Compound & Symmetry & Theory & Average volume per atom [Å³ per atom] & experimental value \\
\hline
BiTe & No. 123 & GFN1-xTB (tight binding) & 30.0 & BiTe (P-3m1): volume = 33.89 Å³/atom (diffraction) \\